{"formula": "cubic gallium(III) nitride(110) slab", "case": "9.7 Å film", "xc": "PBE0@PBE", "calculated minimum direct energy gap [eV]": 3.297, "measured": "bulk GaN (zincblende, F-43m): band gap 3.3 eV (0 K)"}
{"formula": "Sc2AlN3", "case": "(10-10) slab, about 8 Å thick ({211} on the underlying cubic axes)", "xc": "RPBE", "calculated minimum direct energy gap [eV]": 0.857}
{"formula": "monoclinic MgV2O6 (magnesium metavanadate)", "sg": "C2/m, No. 12", "case": "(110) surface, 12.7 Å film", "xc": "r2SCAN", "calculated minimum direct energy gap [eV]": 2.953}
{"formula": "trigonal GaAlN2(11-20) slab", "sg": "P3m1, No. 156", "case": "7.9 Å film", "xc": "r2SCAN+D3(BJ)", "calculated minimum direct energy gap [eV]": 2.517}
{"formula": "monoclinic Ru2GeSi", "sg": "P21, No. 4", "xc": "HSE06", "remark": "doubtful: the step to a band edge, which was taken from another method's bands, may not hold here", "calculated minimum direct energy gap [eV]": 0.675, "measured": "RuSi0.5Ge0.5 (alloy, P213): band gap 0.2 eV (electrical transport)"}
{"formula": "chalcopyrite CuGaSe2", "sg": "I-42d", "case": "(110) surface, 10.0 Å film", "xc": "HSE06+D3(BJ)", "calculated minimum direct energy gap [eV]": 1.905, "measured": "bulk CuGaSe2 (chalcopyrite, I-42d): band gap 1.7 eV (298 K)"}
{"formula": "Al2BAs3", "sg": "P3m1", "case": "(11-20) surface, 7.7 Å film", "xc": "HSE06", "calculated minimum direct energy gap [eV]": 1.609}
{"formula": "hexagonal MgTe (magnesium telluride)", "sg": "P6422, No. 181", "case": "(10-10) surface, 14.2 Å film", "xc": "MS2", "calculated minimum direct energy gap [eV]": 2.074, "measured": "bulk MgTe (F-43m): band gap 3.6 eV"}
{"formula": "orthorhombic La4N2Se3(100) slab", "sg": "Pnnm, No. 58", "case": "14.4 Å film", "xc": "PBEsol", "calculated minimum direct energy gap [eV]": 0.585}
{"formula": "rhombohedral BiSbSe2Te", "sg": "R3m, No. 160", "case": "nanosheet, 1 layer", "xc": "PBE0@PBE", "calculated minimum direct energy gap [eV]": 2.374, "measured": "bulk BiSbSe2Te (tetradymite solid solution, R-3m): band gap 0.3 eV (77 K, scanning tunneling spectroscopy)"}
{"formula": "orthorhombic germanium monoselenide", "case": "nanosheet, 2 layers", "xc": "HSE06", "calculated minimum direct energy gap [eV]": 1.491, "measured": "GeSe (Pnma): smallest direct gap 1.52 eV (nanostructure, 4 layers, diffuse reflectance)"}
{"formula": "monoclinic Bi2Sb2SeTe5", "sg": "Cm, No. 8", "case": "nanosheet, 1 layer", "xc": "optB86b-vdW", "calculated minimum direct energy gap [eV]": 1.062}
{"formula": "antifluorite lithium sulphide(111) slab", "sg": "Fm-3m, No. 225", "case": "6.6 Å film", "xc": "PBE", "calculated minimum direct energy gap [eV]": 3.519}
{"formula": "In3GaN4", "sg": "R3m", "case": "(11-20) surface, 5.2 Å film", "xc": "r2SCAN", "calculated minimum direct energy gap [eV]": 0.746}
{"formula": "zinc-blende GaP", "sg": "F-43m", "xc": "PBE0@PBE", "calculated minimum direct energy gap [eV]": 3.139, "measured": "smallest direct gap 2.78 eV (zincblende, 300 K, at zone centre)"}
{"formula": "hexagonal InS (indium monosulfide)", "sg": "P63/mmc, No. 194", "case": "nanosheet, 2 layers", "xc": "HSE06@PBE", "calculated minimum direct energy gap [eV]": 2.158, "measured": "bulk InS (Pnnm): smallest direct gap 2.44 eV (single crystal, 300 K, optical measurements)"}
{"formula": "tetragonal BaSrCl4(101) slab", "sg": "P4/mmm, No. 123", "case": "16.3 Å film", "xc": "HSE06@PBE", "calculated minimum direct energy gap [eV]": 6.523}
{"formula": "B3As2Sb", "sg": "P3m1", "xc": "PBEsol", "calculated minimum direct energy gap [eV]": 1.505}
{"formula": "tetragonal hafnium dioxide", "xc": "LDA", "calculated minimum direct energy gap [eV]": 4.535, "measured": "HfO2 (phase not stated): smallest direct gap 5.9 eV"}
{"formula": "2H-tungsten telluride", "case": "nanosheet, 4 layers", "xc": "HSE06@PBE", "calculated minimum direct energy gap [eV]": 1.562}
{"formula": "rhombohedral TlBiSe2 (thallium bismuth selenide)", "sg": "R-3m, No. 166", "xc": "HSE03", "calculated minimum direct energy gap [eV]": 0.527}
{"formula": "rutile titania(001) slab", "sg": "P42/mnm, No. 136", "case": "4.4 Å film", "xc": "r2SCAN", "calculated minimum direct energy gap [eV]": 1.844, "measured": "bulk TiO2 (rutile, P42/mnm): smallest direct gap 3.2 eV"}
{"formula": "trigonal CaCd2P2", "sg": "P-3m1, No. 164", "xc": "PBE0@PBE", "calculated minimum direct energy gap [eV]": 2.200, "measured": "band gap 1.58 eV (powder, photoluminescence)"}
{"formula": "NaCl (table salt)", "case": "(110) slab, about 8 Å thick", "xc": "HSE06@PBE", "calculated minimum direct energy gap [eV]": 5.596}
{"formula": "lautite (CuAsS)", "case": "(100) surface, 22.5 Å film", "xc": "BLYP", "remark": "doubtful: the gap is so narrow that the bands may be crossed or inverted", "calculated minimum direct energy gap [eV]": 0.198}
{"formula": "trigonal Al5GaN6(10-10) slab", "sg": "P31m, No. 157", "case": "9.4 Å film", "xc": "HSE06@PBE", "calculated minimum direct energy gap [eV]": 4.106}
{"formula": "rhombohedral Mg2CdZn2S5", "sg": "R3m, No. 160", "xc": "PBEsol", "calculated minimum direct energy gap [eV]": 1.708}
{"formula": "trigonal Mg4S2SeTe(11-20) slab", "sg": "P3m1, No. 156", "case": "8.4 Å film", "xc": "HSE06", "calculated minimum direct energy gap [eV]": 3.363}
{"formula": "rhombohedral Al4P3As(11-20) slab", "sg": "R3m, No. 160", "case": "9.8 Å film", "xc": "PBE", "calculated minimum direct energy gap [eV]": 1.180}
{"formula": "cubic HfNF(110) slab", "sg": "F-43m, No. 216", "case": "16.3 Å film", "xc": "HSE06@PBE", "calculated minimum direct energy gap [eV]": 4.611}
{"formula": "orthorhombic GeSiO4(100) slab", "sg": "Pmn21, No. 31", "case": "4.2 Å film", "xc": "HSE06@PBE", "calculated minimum direct energy gap [eV]": 1.881}
{"formula": "orthorhombic LiP5(100) slab", "sg": "Pna21, No. 33", "case": "10.5 Å film", "xc": "HSE06@PBE", "calculated minimum direct energy gap [eV]": 1.390}